Ce1 Cu2 Si2 (#139); SCAN; volume per atom: 16 A^3/atom [measured: volume = 16.59 Å³/atom (198 K, diffraction)]
ordered Sn0.25Ge0.75S (#47); PET-OMAD-S (machine-learned potential); volume per atom: 20 A^3/atom
Pb3 Po4 Sr1 (#221); HSE06 hybrid DFT; volume per atom: 38 A^3/atom
silver indium selenide (#40); MACE-MPA-0 (machine-learned potential); volume per atom: 29 A^3/atom [measured: AgInSe2 (I-42d): volume = 27.27 Å³/atom (diffraction)]
Al1 Co2 Ga2 (#164); DFT-LDA; volume per atom: 13 A^3/atom
Gd1 H1 O1 (#166); r2SCAN meta-GGA; volume per atom: 13 A^3/atom
S1 Se5 Sn7 Te1 (#160); r2SCAN meta-GGA; volume per atom: 28 A^3/atom
Au2 Nb1 (#191), (0001) in-plane biaxial strain of +3%; PET-OMAD-S (machine-learned potential); volume per atom: 18 A^3/atom [measured: unstrained Au2 Nb1 (P6/mmm): volume = 16.69 Å³/atom (diffraction)]
PbTiO3 (P21/m); PET-MAD-S 1.6+D3(BJ) (machine-learned potential); volume per atom: 15 A^3/atom [measured: PbTiO3 (P4mm): volume = 12.62 Å³/atom (298 K, diffraction)]
MgPt2Al (P4/mmm), +1% uniaxial strain along [001]; MS0; volume per atom: 15 A^3/atom
Cd6 O8 Si1 (#225), at p = 2 GPa; DFT (PBEsol); volume per atom: 13 A^3/atom
C12H12N2Te2 (#2), -1.5% uniaxial strain parallel to [001]; r2SCAN+rVV10; volume per atom: 11 A^3/atom [measured: unstrained C12H12N2Te2 (P-1): volume = 11.63 Å³/atom (93 K, diffraction)]
K1 O1 P2 Rb1 Sc2 (#107); r2SCAN meta-GGA; volume per atom: 23 A^3/atom
F4 Tl2 V1 (#139), (110) in-plane biaxial strain of -3%; PET-OMat-S (machine-learned potential); volume per atom: 18 A^3/atom
copper cadmium tin sulfide (#5); MACE-MPA-0 (machine-learned potential); volume per atom: 22 A^3/atom
K2 Pd1 S2 (#36); OFR2; volume per atom: 24 A^3/atom